{"compound": "hexagonal Ra₃PtI₄", "space_group": "P6₃/m", "method": "r2SCAN+rVV10", "volumetric mass density [g/cm3]": 6.89, "decomposition energy ΔEd (compound minus competing phases) [meV atom⁻¹]": 80, "energy of cohesion [eV atom⁻¹]": 3.77}
{"compound": "rhombohedral CNI", "space_group": "R3m", "method": "rev-vdW-DF2", "magnetic moment per atom [μ_B/atom]": 0.00}
{"compound": "triclinic MnMoO₃F₃", "space_group": "P1", "method": "r2SCAN+U", "average volume per atom [Å3/atom]": 12.9}
{"compound": "cubic ZrFeNi₄", "space_group": "F4̄3m", "method": "r²SCAN", "average volume per atom [Å3/atom]": 12.6}
{"compound": "rhombohedral Mg₂AlTaO₆", "space_group": "R3", "method": "r²SCAN", "magnetic moment per atom [μ_B/atom]": 0.00}
{"compound": "orthorhombic CsYZnTe₃", "space_group": "Cmcm", "method": "HSE", "calculated lowest direct bandgap [eV]": 2.19}
{"compound": "orthorhombic ordered Cs₀.₅Na₀.₅Sn", "space_group": "Pbca", "method": "r²SCAN", "average volume per atom [Å3/atom]": 40.0}
{"compound": "KVS2", "space_group": "I-42d", "method": "GGA-PBE", "average volume per atom [Å3/atom]": 26.9}
{"compound": "rhombohedral Ca₅Lu₃As₆", "space_group": "R3", "method": "r²SCAN", "average volume per atom [Å3/atom]": 23.8}
{"compound": "rhombohedral rhodium sesquisulfide", "space_group": "R3̄c", "method": "r²SCAN", "calculated energy band gap [eV]": 0.67, "expt.": "Rh2S3 (orthorhombic, Pbcn): band gap = 0.8 eV (thermal gap)"}
{"compound": "orthorhombic lithium metaphosphate", "space_group": "Aem2", "method": "r2SCAN0", "calculated energy band gap [eV]": 8.70}
{"compound": "orthorhombic bismuth trisulfide", "method": "r²SCAN", "average volume per atom [Å3/atom]": 26.1, "expt.": "volume = 25.35 Å³/atom (diffraction)"}
{"compound": "tetragonal RaBaReO₄", "space_group": "P4/nmm", "method": "r²SCAN", "E_f [eV atom⁻¹]": -2.42}
{"compound": "cubic MgZrN₂", "space_group": "Fd3̄m", "method": "GGA-PBE", "magnetic moment per atom [μ_B/atom]": 0.00}
{"compound": "orthorhombic Li₇N₂Cl", "space_group": "Imm2", "method": "r2SCANh", "magnetic moment per atom [μ_B/atom]": 0.00}
{"compound": "KScF4", "space_group": "Cmcm", "method": "r²SCAN", "average volume per atom [Å3/atom]": 16.5, "expt.": "KScF4 (C2/m): volume = 16.71 Å³/atom (293 K, diffraction)"}
{"compound": "Hg2SnF6", "space_group": "P-1", "method": "r²SCAN", "magnetic moment per atom [μ_B/atom]": 0.00}
{"compound": "tetragonal Rb₂Sr(O₂)₂", "space_group": "I4̄2d", "method": "r²SCAN", "volumetric mass density [g/cm3]": 4.03, "decomposition energy ΔEd (compound minus competing phases) [meV atom⁻¹]": 1, "energy of cohesion [eV atom⁻¹]": 3.66}
{"compound": "rhombohedral Er₂NiSb₂", "space_group": "R3m", "method": "r²SCAN", "remark": "4f moments left out", "magnetic moment per atom [μ_B/atom]": 0.00}
{"compound": "triclinic Ag₅Ge₂Cl₉", "space_group": "P1̄", "method": "HSE", "calculated lowest direct bandgap [eV]": 2.23}
{"compound": "triclinic CoSeO₃·H₂O", "space_group": "P1̄", "method": "r2SCAN+U", "E_f [eV atom⁻¹]": -1.08}
{"compound": "cubic rubidium hexafluoroniobate", "space_group": "Fm3̄m", "method": "r²SCAN", "E_f [eV atom⁻¹]": -3.40}
{"compound": "MgAu6Sb", "space_group": "Fm-3m", "method": "r2SCAN+rVV10", "magnetic moment per atom [μ_B/atom]": 0.00}
{"compound": "triclinic LiLaCu₂O₅", "space_group": "P1̄", "method": "r2SCAN+rVV10", "volumetric mass density [g/cm3]": 5.11, "decomposition energy ΔEd (compound minus competing phases) [meV atom⁻¹]": 184, "energy of cohesion [eV atom⁻¹]": 4.85}
{"compound": "cubic potassium hexabromostannate", "method": "r²SCAN", "calculated lowest direct bandgap [eV]": 1.62}
{"compound": "Fe6NiAu", "space_group": "I4/mmm", "method": "r²SCAN", "magnetic moment per atom [μ_B/atom]": 2.25}
{"compound": "CsMnO3", "space_group": "Pbcm", "method": "r²SCAN", "average volume per atom [Å3/atom]": 18.9}
{"compound": "orthorhombic KDy₂NiO₅", "space_group": "Immm", "method": "r2SCAN+U", "remark": "4f moments left out", "highest magnetic moment on any atom [Bohr magnetons]": 1.19, "magnetisation μ0M [T]": 0.10, "absolute value of the spin polarization at EF [%]": 100, "energy by which FM order is favored over the best competing order [meV per magnetic atom]": 27}
{"compound": "orthorhombic BaCuScTe₃", "space_group": "Cmcm", "method": "HSE", "calculated lowest direct bandgap [eV]": 1.25}
{"compound": "orthorhombic KMn₄AsSe₃", "space_group": "Pmc2₁", "method": "r²SCAN", "highest magnetic moment on any atom [Bohr magnetons]": 4.21, "magnetisation μ0M [T]": 0.00, "energy by which FM order is favored over the best competing order [meV per magnetic atom]": -209}
{"compound": "monoclinic AuPClF₃", "space_group": "P2₁/m", "method": "r2SCAN+rVV10", "average volume per atom [Å3/atom]": 17.9, "expt.": "AuPClF3 (Pnma): volume = 19.26 Å³/atom (diffraction)"}
{"compound": "cubic Li₃Ga₃(BO₃)₄", "space_group": "I4̄3d", "method": "r²SCAN", "volumetric mass density [g/cm3]": 2.74, "decomposition energy ΔEd (compound minus competing phases) [meV atom⁻¹]": 52, "energy of cohesion [eV atom⁻¹]": 5.64}